TaRhCu₄ (space group F4̄3m) by rev-vdW-DF2 => cell volume per atom 12.7 Å³ per atom
Al₂SbBi (space group I4̄2d) by SevenNet-l3i5 (machine-learned potential) => cell volume per atom 32.1 Å³ per atom
Ag₂Cu₇ (space group C2/m) by DFT-PBEsol => cell volume per atom 12.6 Å³ per atom
LaO2 (space group C2/m) by DFT-r2SCAN => cell volume per atom 15.5 Å³ per atom
Ta₂VO₆ (space group C2/m) by CHGNet 0.3.0 (machine-learned potential) => cell volume per atom 13.0 Å³ per atom [measured: Ta2VO6 (P42/mnm): volume 11.05 Å³/atom (diffraction)]
CsC₂N₅ (space group C2/c) by DFT-HSE06 (remark: doubtful: it relaxed to a cell whose proportions differ from the given one's by over 8%) => cell volume per atom 18.9 Å³ per atom
Co₂NiPd₂Pt₅Cu₆ (space group P1) by PET-OMat-S (machine-learned potential) => cell volume per atom 13.4 Å³ per atom
Pt₃Cu (space group R3̄m) by DFT-r2SCAN => cell volume per atom 14.5 Å³ per atom